{"compound": "Fe3Ni7", "space_group": "C2/m", "system": "+4.5% biaxial strain in the (001) plane, other dimensions held", "method": "PBEsol", "remark": "doubtful: the average over energy may be far from the value at the Fermi level itself, and can even change the other way", "DOS near EF (about ±0.2 eV) [states/eV per atom]": 0.890}
{"compound": "Mn3S2Se", "space_group": "P63mc", "method": "r²SCAN+SOC", "magnetic moment per atom [μB/atom]": 2.5}
{"compound": "Rb2SiSb2", "space_group": "Ibam", "system": "+1% biaxial strain in the (010) plane", "method": "r2SCAN", "average volume per atom [Å^3/atom]": 40}
{"compound": "Ca2Ni6Cu3Ag", "space_group": "Imm2", "system": "+0.75% uniaxial strain along [001]", "method": "SOGGA", "calculated bandgap [eV]": 0.0}
{"compound": "Mg3STe2", "space_group": "Imm2", "method": "PET-OMat-S (machine-learned potential)", "frequency of the lowest Γ-point optical mode (negative values denote imaginary frequencies) [cm^-1]": 53.33}
{"compound": "Zr2Nb2Si3", "space_group": "C2/m", "method": "SG4", "remark": "doubtful: it includes the strain energy of another functional's geometry", "formation energy per atom [eV atom⁻¹]": -0.6}
{"compound": "AgGaSe2", "space_group": "P42/m", "method": "r2SCAN", "calculated bandgap [eV]": 2.5, "measured": "AgGaSe2 (I-42d): band gap = 1.7 eV (optical absorption edge)"}
{"compound": "Ag2MnGaSe4", "space_group": "Fmm2", "method": "HSE06", "magnetic moment per atom [μB/atom]": 0.5}